Simulation summary

Crystal; Space group; System; experimental value; Functional; Remark; Result
MnS; R-3m, #166; -; -; PBE0; -; magnetization M 0.00 μB/atom
SnSeTe; -; freestanding sheet, in the unit cell of WSeTe; -; PET-OMat-S (machine-learned potential); without LO-TO splitting; highest-frequency Γ mode without LO–TO splitting 169 1/cm
Ta2O5; Cmmm, #65; -1% [010] uniaxial strain; unstrained Ta2O5 (Pmmm): volume 12.73 Å³/atom (diffraction); PET-OMAD-S (machine-learned potential); -; V/N 13.7 Å³ per atom
TaIrCoNi; Pmmm; -; -; DFT-LDA; -; magnetization M 0.09 μB/atom
NbTaS3Se; P3m1, #156; -; -; vdW-DF; doubtful: it includes the strain energy of another functional's geometry; heat of formation -1.18 eV/atom
Hf2ScKO6; Amm2, #38; -; -; DFT (r2SCAN); -; hole effective mass m_h* harmonically averaged over directions 1.811 m_e
CsKH6HfO6; R3, #146; -; -; DFT (PBEsol); doubtful: it relaxed to a cell whose proportions differ from the given one's by over 8%; heat of formation -1.73 eV/atom
WO3; Pm-3m, #221; -1% [110] uniaxial strain; -; PET-OMAD-S (machine-learned potential); without LO-TO splitting; highest-frequency Γ mode without LO–TO splitting 597 1/cm
CoNi3Si8; C2/m; +2% uniaxial strain along [010], other dimensions held; -; DFT-LDA; -; "density of states within about 0.4 eV of the Fermi energy 0.207 states/eV per atom; strain-induced change in total energy 4.226 meV/atom; axial stress under uniaxial loading (tensile positive) 5.324 GPa"
InBP2; P3m1, #156; in the unit cell of GaBP2; -; PBE+D3; -; "density of states within about 0.2 eV of the Fermi energy 0.154 states/eV per atom; average v_F 3.386 10⁵ m/s"
Hf2GeO6; Immm, #71; -; -; MACE-MPA-0 (machine-learned potential); without LO-TO splitting; highest-frequency Γ mode without LO–TO splitting 641 1/cm
RuBiO3; R3c, #161; -; -; PET-OMat-S (machine-learned potential); -; V/N 12.4 Å³ per atom
BP; P6_3/mmc, #194; -; BP (F-43m): shear modulus 157 GPa (polycrystal, derived from nanoindentation modulus and X-ray bulk modulus), Young's modulus 324 GPa; rVV10; -; "modulus of rigidity (Hill average) 45.41 GPa; Young's modulus (Voigt–Reuss–Hill average) 111.7 GPa; stiffness matrix element C11 388.1 GPa; stiffness matrix element C12 102.3 GPa; stiffness matrix element C13 -0.50 GPa; stiffness matrix element C33 29.38 GPa"
Ge4S2SeTe; Pm; +1% biaxial strain in the (001) plane; -; rev-vdW-DF2; -; V/N 24.0 Å³ per atom
Sn3N4; I-43d, #220; -; Sn3N4 (Fd-3m): band gap 1.6 eV (powder, soft X-ray absorption and emission spectroscopy); DFT-LDA; -; calculated VBM–CBM gap 0.37 eV
In2TeSe; R3m; -; -; rVV10; -; "modulus of rigidity (Hill average) 13.27 GPa; Young's modulus (Voigt–Reuss–Hill average) 34.02 GPa; stiffness matrix element C11 54.06 GPa; stiffness matrix element C12 18.21 GPa; stiffness matrix element C13 14.39 GPa; stiffness matrix element C33 36.59 GPa"